Calculated properties

r2SCAN gives TlZr$_3$C (No. 221) a magnetic moment per atom of 0.00 μ_B/atom.
r2SCAN gives a dilute Cr solute in Ti$_2$ZrC$_2$ (No. 166) a Cr solution enthalpy of 1.18 eV, a Cr solution enthalpy at saturation of 1.18 eV and a Cr solute misfit volume ΔV of -2.6 Å3.
r2SCAN predicts that a neutral zinc vacancy (VZn) in ZnZr$_2$N (No. 63) has a vacancy-induced Δμ$_{tot}$ of 0.00 Bohr magnetons.
r2SCAN predicts that the (112) surface of Ni2MnGa (I4/mmm) has a r2SCAN-calculated adsorption energy E$_{ads}$ for CO of -1.81 eV, a r²SCAN adsorption energy of C of 2.19 eV and a difference in adsorption energy (C minus CO) at the r2SCAN level of 4.00 eV.
an optimally tuned hybrid with spin-orbit coupling predicts that Y$_2$SiO$_7$C (No. 2) has a theoretical E$_{gap}$ of 8.45 eV.
r²SCAN+rVV10 gives K3Sc(PO4)2 (P-3m1) an electron effective mass of 1.89 m0.
RPBE gives Ni$_{12}$Fe$_3$Ge(001) surface (No. 123) an oxygen adsorption energy calculated with the RPBE functional of 0.00 eV.
PBEsol predicts that Mo$_5$C$_2$ (No. 15) has a modulus of rigidity (G) of 136 GPa and a Young modulus of 354 GPa.
r²SCAN+rVV10 predicts that a neutral indium vacancy (VIn) in InSbSi$_2$Te$_6$ (No. 149) has a vacancy-induced Δμ$_{tot}$ of 0.00 Bohr magnetons.
the study of adsorption in HSE06 (starting from r²SCAN's structures) predicts that the (110) surface of CuBC4N4 (P-43m) has a HSE06 adsorption energy of H of 0.89 eV.
r2SCAN predicts that Nb3Mo2O12 (Pbcn) has a magnetic moment per atom of 0.18 μ_B/atom.
the study of doping limits (r²SCAN+rVV10, against HSE06's band edges) gives ZnTe (zinc telluride) an n-type pinning energy below the CBM of 0.52 eV and a p-type doping limit above the VBM of -0.62 eV.
r²SCAN+U+rVV10 predicts that cryolite-type CuNa$_3$F$_6$(010) surface has an E$_{surf}$ of 0.68 J/m².
r2SCAN gives Al$_8$Mn$_4$U (No. 139) a √⟨v_F²⟩ of 4.23 10⁵ m/s.
r2SCAN gives Ru$_5$Zr$_2$Si$_3$ (No. 36) a volumetric mass density of 8.65 g cm⁻³, an E$_{compound}$ − E$_{competing}$ phases of 50 meV/atom, a crystal binding energy relative to isolated atoms of 6.42 eV/atom and a D(E$_F$) of 0.62 per eV per atom.
PBEsol gives GaCoGe$_2$ (No. 63) a compression modulus of 120 GPa.
r2SCAN predicts that a neutral Pd vacancy in TiPd2Be (P4/mmm) (Pd-rich) has a formation energy E$_f$ of 2.80 eV.
As measured, BiTaO4 (Pnna) has a volume of 13.72 Å³/atom (diffraction). r²SCAN+rVV10 predicts that BiTaO4 (Pbcn) has an average volume per atom of 14.1 Å³/atom.
r²SCAN+rVV10 gives Al$_5$Li(10$\bar{1}$0) surface (No. 191) an E$_{surf}$ of 0.81 J/m².
In experiments on Mg0.2Zn0.8O (wurtzite, P63mc), the band gap is 3.58 eV (film, 300 K, UV-Vis transmittance and reflectance). G0W0 with spin-orbit coupling gives Zn$_4$MgO$_5$ (No. 87) a theoretical E$_{gap}$ of 3.55 eV.
r2SCAN gives Co$_{24}$Fe$_7$Ta (No. 221) a magnetic moment per atom of 1.90 μ_B/atom.
r²SCAN+rVV10 predicts that ZnBeSe2 (I-42d) has a volumetric mass density of 4.93 g cm⁻³, an E$_{compound}$ − E$_{competing}$ phases of 9 meV/atom and a crystal binding energy relative to isolated atoms of 3.62 eV/atom.
r2SCAN gives YNaSi$_4$(112) surface (No. 119) an E$_{surf}$ of 0.66 J/m².
r²SCAN+rVV10 gives Cu3MnTe4 (P-43m) a lowest formation energy of an A$_B$ + B$_A$ antisite defect pair of 0.43 eV.